Simulation summary

monoclinic Ni3CoGe2Si2 in Pm, No. 6, under +2.25% shear between [001] and [010] by r²SCAN+SOC → density of states within about 0.2 eV of the Fermi level 0.265 states/eV per atom
monoclinic NiCo5Ir2 in C2/m, No. 12 by DFT-PBEsol → magnetic moment 1.10 μB/atom
rhombohedral Co2Zr2PSb in R3m, No. 160, under 3 GPa by RPBE → computed smallest direct gap 1.080 eV
rhombohedral ordered GaP0.25As0.75 in R3m, No. 160, ε_[0001] = -4.5%, uniaxial by DFT-PBEsol → computed smallest direct gap 0.276 eV [experiment: GaP0.25As0.75 (alloy, F-43m): band gap 1.72 eV (film, photoluminescence)]
monoclinic Zn2MgO3 in Cm, No. 8, ε_biax = +1.6% in the (001) plane, all other strains zero by rigid-ion Morse (force field) → energy relative to the unstrained cell 5.912 meV/atom, mean in-plane stress, positive in tension 4.831 GPa
tetragonal SnCdSe2 in P4/nmm, No. 129 by rev-vdW-DF2 → formation energy -0.24 eV/atom
Al2Ge4O11 in P-1, -0.5% uniaxial strain along [010] by r²SCAN+D3(BJ) → computed smallest direct gap 2.887 eV
Sn3S5Se in P3m1 by DFT (LDA) → lowest optical phonon at the zone centre (negative if imaginary) 26.33 cm⁻¹
trigonal AlCo2Si2 in P-3m1, No. 164, under +3.38% shear between [11-20] and [0001] by DFT (LDA) → density of states within about 0.2 eV of the Fermi level 0.302 states/eV per atom
hexagonal Sc5GaN6 in P-6m2, No. 187, ε_[0001] = +3%, uniaxial by DFT-r2SCAN → hole mass (harmonic mean over directions) 0.308 m_e, energy relative to the unstrained cell 8.718 meV/atom, uniaxial stress, positive in tension 7.150 GPa
monoclinic V4Li3NaO12 in C2, No. 5 by PBE+U → largest spin moment on one atom 0.000 μB
trigonal Te in P3_121, No. 152 by SevenNet-l3i5 (machine-learned potential) → shear modulus (Hill average) 6.19 GPa, Young's modulus (Hill average) 17.17 GPa, elastic constant C11 29.16 GPa, elastic constant C12 18.83 GPa, elastic constant C13 25.58 GPa, elastic constant C33 44.30 GPa [experiment: shear modulus 16 GPa (trigonal), Young's modulus 41 GPa, C11 32.57 GPa (trigonal, single crystal, 298 K), C12 8 GPa, C13 25.7 GPa (trigonal, single crystal, 298 K), C33 71 GPa (single crystal)]
AlB2-type YB2, ε_[11-20] = -1%, uniaxial by DFT (LDA) → density of states within about 0.2 eV of the Fermi level 0.333 states/eV per atom, mean Fermi velocity 5.999 10⁵ m/s
tetragonal NiIrSi4 in P4/mmm, No. 123 by DFT-PBE → density of states within about 0.2 eV of the Fermi level 0.192 states/eV per atom
orthorhombic MnSe2 in Pnma, No. 62, fixed MnS2 cell by DFT-PBEsol → mean distance to the nearest neighbour 2.321 Å, mean distance from the Se site to its 3 nearest neighbours 2.345 Å
rhombohedral TaSTe in R3m, No. 160, fixed ReSTe cell by PBE+D3(BJ) → density of states within about 0.2 eV of the Fermi level 1.228 states/eV per atom, mean Fermi velocity 2.067 10⁵ m/s
orthorhombic SnTiBa2O6 in Pmm2, No. 25, ε_[001] = +1.6%, uniaxial by DFT-PBE (remark: doubtful) → hole mass (harmonic mean over directions) 1.190 m_e
tetragonal NiPtCo2 in P4/mmm, No. 123 by EAM (force field) (remark: without LO-TO splitting) → highest zone-center phonon 282 cm-1
P-AuBr, ε_[100] = -2.25%, uniaxial by PBE+D3(BJ) → energy relative to the unstrained cell 0.640 meV/atom, uniaxial stress, positive in tension -0.354 GPa
orthorhombic B4PAs2Sb in Pmm2, No. 25 by PBE+D4 (remark: doubtful: it includes the strain energy of another functional's geometry) → formation energy 0.01 eV/atom
trigonal ZrSi7C8 in P3m1, No. 156 by PET-OMat-S (machine-learned potential) (remark: without LO-TO splitting) → highest zone-center phonon 889 cm-1
NaNO2 in Imm2, -2.4% biaxial strain in the (100) plane by DFT-PBEsol → volume 13.0 Å³/atom [experiment: unstrained NaNO2 (Imm2): volume 13.83 Å³/atom (diffraction)]
orthorhombic Pb3GeSn2 in Imm2, No. 44 by DFT-PBEsol → volume 35.8 Å³/atom
Cd3SeTe2 in P-3m1 by PET-OMAD-S (machine-learned potential) (remark: without LO-TO splitting) → highest zone-center phonon 132 cm-1